Simulation summary

trigonal Te (P3₁21), +1.5% shear strain between [0001] and [1-100] / vdW-DF3-opt1 (remark: doubtful: it relaxed to a cell whose proportions differ from the given one's by over 8%; without LO-TO splitting) / top optical phonon 126 cm⁻¹ [experimental value: unstrained Te (hexagonal (trigonal) tellurium, P3121): highest zone-centre phonon 141.1 cm⁻¹ (Raman)]
tetragonal PdPtNi₂Ge₂ (P4mm) / PBEsol / bulk modulus 199 GPa
Ba2GeO4 (Fddd) / HSE06 / transverse speed of sound in a polycrystal 1.963 km/s / elastic Debye temperature 249.2 K
tetragonal MgAuZn₂ (I-4m2) / r2SCAN / elastic constant C13 84.90 GPa / elastic constant C33 111.0 GPa / elastic constant C44 43.34 GPa / Drude plasma energy (mean over directions) 7.589 eV / Drude plasma energy (in the basal plane) 7.998 eV / Drude plasma energy (along c) 6.698 eV
monoclinic Na₂In₃BrCl₄ (C2/m) / PET-MAD-S 1.6 (machine-learned potential) / energy of formation -1.34 eV per atom
Ni3Se5O (R3) / r2SCAN+rVV10 / energy of formation -0.35 eV per atom
trigonal RbLiGeF₆ (P312) / AK13 / mean electronic relative permittivity 1.765 / long-wavelength refractive index (mean over directions) 1.329 / birefringence (extraordinary less ordinary index) 0.000
Rb3CrO3F3 (R3) / HSE06 / volume 18.3 Å³ per atom
TiGeO4 (I-4m2) / PET-MAD-S 1.6 (machine-learned potential) / volume 11.0 Å³ per atom
SrSbO3 (R-3) / r2SCAN+rVV10 / computed band gap 1.59 eV
cubic CmCo₂ (Fd-3m) / r2SCAN (remark: not the ground state) / lowest optical phonon at the zone centre (negative if imaginary) 92.47 cm⁻¹
tetragonal KVF₂Cl₂ (P4/mmm) / PBEsol+U / net moment 0.33 μB per atom